First-principles data

According to PET-MAD-S 1.6 (machine-learned potential), a nanosheet of Si3H (in-plane strain: -2%, biaxial) has a lowest optical phonon at the zone centre (negative if imaginary) of 71.33 cm⁻¹.
At the r2SCAN level, E-phase TiNiSi shows a density of states within about 0.4 eV of the Fermi level of 0.476 states/eV per atom.
According to PBEsol, zinc-blende GaAs has a density of 5.288 g/cm³, a mean distance to the nearest neighbour of 2.452 Å, a lattice constant a of 5.664 Å and a mean distance from the As site to its 4 nearest neighbours of 2.452 Å. Experimentally, GaAs (F-43m) has a density of 5.31 g/cm³ (zincblende, 300 K) and a = 5.65 Å (300 K).
At the PBE level, Pb2ScTaS6 in C2/m (-0.5% [100] uniaxial strain) shows a hole mass (harmonic mean over directions) of 0.491 m_e, an energy relative to the unstrained cell of 0.150 meV/atom and a uniaxial stress, positive in tension of -0.388 GPa.
At the HSE06@PBE level, Ga3AlN4 in Cm shows a calculated smallest direct gap of 3.939 eV. In experiments on Ga3AlN4 (alloy, P63mc), the band gap is 3.95 eV (film, 106 nm, 300 K, spectroscopic ellipsometry).
At the PBE level, Sr2AlBiO6 in Fm-3m (on the lattice of Sr2AlTaO6) (remark: doubtful) shows a mean electronic relative permittivity of 4.676.
At the LDA level, Sr3CdIrO6 in R-3c (biaxially strained by -0.8% in the (0001) plane) shows a strain normal to the (0001) plane of 0.541 %.
At the PET-MAD-S 1.6 (machine-learned potential) level, PbCdSSe in P3m1 (+0.5% [11-20] uniaxial strain) shows a volume of 25 Å³ per atom.
According to PBEsol, PtCo3GeS2 in R-3m (lattice fixed to that of PtCo3SnS2) has a mean distance to the nearest neighbour of 2.278 Å and a mean distance from the Ge site to its 8 nearest neighbours of 2.645 Å.
At the PBE level, PdFe in P4/mmm (lattice fixed to that of NiFe) shows a magnetic moment of 1.5 μB per atom. Experiment gives unstrained PdFe (alloy, Fm-3m) a saturation moment per atom of 1.685 μB (magnetic induction).
According to r2SCAN, Ca4Ni6SO16 in Fmm2 has a largest spin moment on one atom of 1.860 μB.
According to rSCAN, BaSrHf2O6 in Amm2 has a formation energy of -3.7 eV per atom.
At the PBEsol level, KAuS in Cmcm (-1.6% uniaxial strain along [001]) shows an electron effective mass of 0.43 electron masses.
At the rev-vdW-DF2 level, SbI3 in P63 (-3.6% uniaxial strain along [11-20]) shows an electron effective mass of 0.43 electron masses.
At the SevenNet-l3i5 (machine-learned potential) level, TiNi austenite (remark: without LO-TO splitting) shows a highest zone-center phonon of 190 cm⁻¹.
At the HSE06@PBE level, w-BN in P63mc (+0.75% biaxial strain in the (0001) plane) shows a calculated smallest direct gap of 9.869 eV. Experiment gives BN (hexagonal (layered), P63/mmc) a smallest direct gap of 6.42 eV (film, 300 K, photocurrent excitation spectroscopy).
According to PBE, Cu7VAs4 in C2/c has a lattice constant a of 12.76 Å, a lattice constant b of 5.784 Å, a lattice constant c of 11.45 Å and a β of the conventional cell of 116.7 °.
At the PBE+U level, CoZnO2 in Cm (biaxially strained by -0.75% in the (001) plane) shows a magnetic moment of 0.0 μB per atom.
According to EAM (force field), NiAl7 in Cmmm (-3% [100] uniaxial strain) has a volume of 15 Å³ per atom.
According to r2SCAN, SnSiO4 in Pmma has a longest distance from O to its first shell of neighbours of 1.891 Å.
At the MACE-MPA-0+D3(BJ) (machine-learned potential) level, Sc2BiAlO6 in R3 shows an elastic constant C44 of 76.58 GPa, a Poisson's ratio (Hill average) of 0.287, a longitudinal speed of sound in a polycrystal of 6.477 km/s, a transverse speed of sound in a polycrystal of 3.539 km/s and an elastic Debye temperature of 518.7 K.
According to PBE, LaYLu2O6 in Pm (+2% uniaxial deformation along [100], cell otherwise fixed) has a hole mass (harmonic mean over directions) of 1.115 m_e, an energy relative to the unstrained cell of 2.508 meV/atom and a uniaxial stress, positive in tension of 3.112 GPa.
At the PBEsol level, Al4PAs3 in Pmm2 shows a bulk modulus of 76 GPa.
According to PBEsol, Ta3W2Pt5 in P4/mmm (-0.75% biaxial strain in the (001) plane) has a strain normal to the (001) plane of 0.656 %.
According to PBEsol, L12 FeNi3 has a volume of 11 Å³ per atom. Measurements on it find a volume of 11.14 Å³/atom (diffraction).
According to WC, InAlN2 in P3m1 has a calculated band gap of 0.9 eV. Experimentally, Al0.5In0.5N (alloy, wurtzite, P63mc) has an optical gap of 2.56 eV (film, sputtered on sapphire, degenerate n-type 10^20-10^21 cm-3, Burstein-Moss shifted).
According to r2SCAN+rVV10, CdCuO2 in P4/nmm has a volume of 12 Å³ per atom.
At the Stillinger-Weber (force field) level, Zn6SeTe5 in P3m1 (remark: without LO-TO splitting) shows a highest zone-center phonon of 304 cm⁻¹.
At the PBE level, Al2PAs in P3m1 shows a volume of 22 Å³ per atom.
According to PBEsol, TiWGe in P-62m (-0.5% biaxial strain in the (11-20) plane) has a density of states within about 0.2 eV of the Fermi level of 0.872 states/eV per atom, an energy relative to the unstrained cell of 0.693 meV/atom and a mean in-plane stress, positive in tension of -1.291 GPa.
According to MACE-MPA-0 (machine-learned potential), KH2N in I-4 has a formation energy of -0.4 eV per atom. Experiment gives KH2N (P21/m) a formation enthalpy of -128.9 kJ/mol (single crystal, 298 K).
According to PBEsol, PbSb2Te4 in I-4m2 has a volume of 35 Å³ per atom.